Calculated properties

DFT-PBEsol predicts that Cs4Zn3CdAs4 (space group No. 121) has an average volume per atom of 28.4 A^3/atom.
r2SCAN+SOC gives Ti2InN (space group No. 166) an average volume per atom of 14.3 A^3/atom.
DFT-r2SCAN predicts that Ga5ScN6 (space group No. 25) has an average volume per atom of 11.9 A^3/atom.
PET-OMAD-S (machine-learned potential) gives RhSn4 (space group No. 68) an average volume per atom of 22.6 A^3/atom.
DFT-HSE06 gives SrPdAuAsSb (space group P4/nmm) an average volume per atom of 22.8 A^3/atom.
DFT-HSE06 predicts that TiSiC2 (space group No. 26) has an average volume per atom of 11.3 A^3/atom.
DFT-HSE06 gives KHgTlTe (space group No. 216) an average volume per atom of 34.8 A^3/atom.
MACE-MPA-0 (machine-learned potential) predicts that W4Cr5 (space group I4/mmm) has an average volume per atom of 13.9 A^3/atom.
DFT-PBEsol gives V3N5 (space group No. 63) an average volume per atom of 10.3 A^3/atom.
DFT-PBEsol predicts that WGe2 (space group No. 62) has an average volume per atom of 15.6 A^3/atom.
PET-OMat-S+D3(BJ) (machine-learned potential) gives Sr2SeBr2 (space group No. 166) an average volume per atom of 33.7 A^3/atom.
EAM (force field) predicts that Ni4Cu3 (space group No. 139) has an average volume per atom of 11.3 A^3/atom.
PET-OMAD-S+D3(BJ) (machine-learned potential) predicts that RbLi2Br3 (space group No. 71) has an average volume per atom of 25.1 A^3/atom.
SOGGA predicts that Hf3Co2Si2Ge (space group Cmc21) has an average volume per atom of 14.9 A^3/atom.
DFT-PBEsol predicts that RbLiH2Br4 (space group No. 23) has an average volume per atom of 26.6 A^3/atom.
vdW-DF-C09 gives Ag3O4 (space group P21/c) an average volume per atom of 12.7 A^3/atom. Experiment gives it a volume of 12.84 Å³/atom (diffraction).
DFT-r2SCAN predicts that Nb2VO6 (space group No. 12) has an average volume per atom of 12.4 A^3/atom.
WC gives BeZnSiGeAs4 (space group No. 82) an average volume per atom of 20.6 A^3/atom.
DFT-PBEsol gives V2TiGa2 (space group No. 127) an average volume per atom of 14.4 A^3/atom.
PET-MAD-S 1.6 (machine-learned potential) gives alpha-Ti2O3 an average volume per atom of 10.3 A^3/atom. Experimentally, it has a volume of 10.44 Å³/atom (diffraction).
DFT (LDA) gives rock-salt MgO an average volume per atom of 9.0 A^3/atom. In the lab, it shows a volume of 9.34 Å³/atom (diffraction).
PET-OMat-S (machine-learned potential) gives CaFeRuSiP (space group No. 44) an average volume per atom of 15.7 A^3/atom.
DFT-HSE06 gives BaInP (space group P4/nmm) an average volume per atom of 33.4 A^3/atom.
DFT-PBEsol predicts that Na3Cu3P2Se8 (space group No. 1) has an average volume per atom of 23.1 A^3/atom.